First-principles data

At the GGA-PBE level, AlTc₂Si₂ (I4/mmm) shows a cell volume per atom of 13.4 Å³/atom.

At the r²SCAN level, BePd₂YSi (I4mm) shows a cell volume per atom of 16.1 Å³/atom.

According to r²SCAN+rVV10, MoLu₆Sb₂ (P6̄2m) has a cell volume per atom of 25.5 Å³/atom. Experiment gives MoLu6Sb2 (P-62m) a volume of 25.83 Å³/atom (diffraction).

At the r²SCAN level, AlAu₂La (Fm3̄m) shows a cell volume per atom of 22.0 Å³/atom.

According to r²SCAN, ZnTc₂Ti₅ (P4/mmm) has a cell volume per atom of 15.6 Å³/atom.

According to r²SCAN, Mg₄BaSi₂H₂ (P4₂/mnm) has a cell volume per atom of 19.0 Å³/atom.

According to r²SCAN+U, ScAlMoO6 (P321) has a cell volume per atom of 10.6 Å³/atom.

At the r²SCAN level, PdY₅Te₄ (I4/m) shows a cell volume per atom of 28.8 Å³/atom.

According to GGA-PBEsol, SnIn₃CuPt (Pmm2) has a cell volume per atom of 21.1 Å³/atom.

At the r²SCAN level, Cs₂PoS₂ (Immm) shows a cell volume per atom of 35.4 Å³/atom.

At the GGA-PBEsol level, BiAl₃Zn₂Ba₄K (P6̄m2) shows a cell volume per atom of 30.5 Å³/atom.

At the r²SCAN+U level, FeNi₃Li₄O₈ (P1̄) shows a cell volume per atom of 8.6 Å³/atom.

At the r²SCAN+rVV10 level, BiO (bismuth(II) oxide) (R3̄m) shows a cell volume per atom of 19.8 Å³/atom.

According to r²SCAN, KBiF₆ (potassium hexafluorobismuthate(V)) (R3̄) has a cell volume per atom of 19.1 Å³/atom. As measured, KBiF6 (P-4c2) has a volume of 17.33 Å³/atom (diffraction).

According to GGA-PBEsol, Ni₂Zr₃Sc (Fmm2) has a cell volume per atom of 17.7 Å³/atom.

At the r²SCAN+rVV10 level, CuZr₂ (I4/mcm) shows a cell volume per atom of 18.8 Å³/atom. Experimentally, CuZr2 (I4/mmm) has a volume of 19.33 Å³/atom (diffraction).